Calculated properties

Mo2SSe3 (space group No. 164), +1.5% biaxial strain in the (0001) plane
functional: r²SCAN+D3(BJ)
effective mass of electrons: 0.64 m₀

Ni2GaAs (space group No. 26), -1% biaxial strain in the (001) plane
functional: DFT-PBEsol
D(E) averaged from about 0.2 eV below to about 0.2 eV above EF: 0.336 states/eV per atom
E_strained − E_unstrained: 1.357 meV atom⁻¹
average in-plane stress (σxx + σyy)/2 (tensile > 0): -1.719 GPa

La4S5O (space group No. 8)
functional: HSE06@PBE
computed Eg: 3.35 eV

PbZnSSe (space group P3m1), +1.5% uniaxial strain along [0001]
functional: DFT (LDA)
remark: without LO-TO splitting
highest Γ-point phonon frequency: 297 cm-1

ZnCdSnO3 (space group P4mm)
functional: rev-vdW-DF2
V/N: 16.0 A^3/atom

Mg2SSe (space group No. 156)
functional: DFT (r2SCAN)
computed minimum direct energy gap: 3.357 eV

HfSn2GeO8 (space group No. 35), +3% uniaxial strain along [100]
functional: MACE-MPA-0 (machine-learned potential)
V/N: 12.1 A^3/atom

Sn3Si2C3 (space group No. 156)
functional: DFT (LDA)
computed Eg: 0.00 eV

SrCePdO4 (space group No. 107)
functional: DFT-PBE
computed Eg: 0.00 eV

NbV2O6 (space group No. 164)
functional: r²SCAN+D3(BJ)-ATM
total magnetic moment per atom: 0.33 μ_B/atom

MoVSn2Se8 (space group No. 6), +1.6% biaxial strain in the (001) plane
functional: DFT (LDA)
D(E) averaged from about 0.4 eV below to about 0.4 eV above EF: 0.445 states/eV per atom

SnGe7Se8 (space group No. 8), +2.4% biaxial strain in the (001) plane, other dimensions held
functional: DFT (LDA)
directionally averaged hole effective mass (harmonic mean): 0.394 m₀
E_strained − E_unstrained: 8.621 meV atom⁻¹
average in-plane stress (σxx + σyy)/2 (tensile > 0): 2.426 GPa

NbN (space group No. 186)
functional: DFT (r2SCAN)
V/N: 13.1 A^3/atom
observed: NbN (Fm-3m): volume = 10.52 Å³/atom (diffraction)

zinc-blende GeC (space group F-43m), +2.4% uniaxial strain along [111]
functional: DFT (LDA)
remark: doubtful: it includes the strain energy of another functional's geometry
E_strained − E_unstrained: 21.22 meV atom⁻¹

Ga3NPAs (space group No. 156)
functional: MACE-MPA-0 (machine-learned potential)
V/N: 18.7 A^3/atom

CsRbPt3S4 (space group No. 42)
functional: DFT (r2SCAN)
a-axis lattice constant: 6.440 Å
unit-cell parameter b: 10.95 Å
c-axis lattice parameter: 13.54 Å
density ρ: 6.482 g/cc
mean nearest-neighbour (NN) spacing: 2.646 Å